Computed values

DFT (LDA) run on trigonal ordered In0.5Al0.5N (space group P3m1, no. 156) (remark: without LO-TO splitting) finished: highest Γ-point phonon frequency = 721 cm^-1
EAM (force field) run on monoclinic Co3TaZr2 (space group Cm, no. 8) (remark: doubtful: it relaxed to a cell whose proportions differ from the given one's by over 8%; without LO-TO splitting) finished: highest Γ-point phonon frequency = 273 cm^-1
DFT-PBEsol run on orthorhombic SnGe2O6 (space group C222, no. 21), using the TiGe2O6 cell parameters (remark: without LO-TO splitting) finished: highest Γ-point phonon frequency = 1032 cm^-1
DFT-PBE run on monoclinic HfGeO4 (space group P2_1/c, no. 14) (remark: without LO-TO splitting) finished: highest Γ-point phonon frequency = 773 cm^-1
DFT-r2SCAN run on tetragonal Sn2SrPbO6 (space group P4/mmm, no. 123) (remark: without LO-TO splitting) finished: highest Γ-point phonon frequency = 754 cm^-1
DFT (LDA) run on 2H-WSe2, +3% axial strain in the [11-20] direction (remark: without LO-TO splitting) finished: highest Γ-point phonon frequency = 307 cm^-1 [experiment: unstrained WSe2 (P63/mmc): highest zone-centre phonon 310 cm⁻¹ (resonant Raman scattering)]
MACE-MPA-0 (machine-learned potential) run on trigonal Na6Se5O (space group P3, no. 143) (remark: doubtful; without LO-TO splitting) finished: highest Γ-point phonon frequency = 549 cm^-1
DFT-PBEsol run on anti-CdCl2-type Cs2O (space group R-3m, no. 166) (remark: without LO-TO splitting) finished: highest Γ-point phonon frequency = 289 cm^-1
DFT-PBE run on orthorhombic TiZrSiGe (space group Pmmm, no. 47) (remark: without LO-TO splitting) finished: highest Γ-point phonon frequency = 354 cm^-1
CHGNet 0.3.0 (machine-learned potential) run on β-MoGe2 (remark: without LO-TO splitting) finished: highest Γ-point phonon frequency = 178 cm^-1
DFT-PBEsol run on WSSe, sheet (remark: without LO-TO splitting) finished: highest Γ-point phonon frequency = 419 cm^-1
PET-OMat-S (machine-learned potential) run on hexagonal Ga2Mn3Lu3Si (space group P-6, no. 174) (remark: without LO-TO splitting) finished: highest Γ-point phonon frequency = 297 cm^-1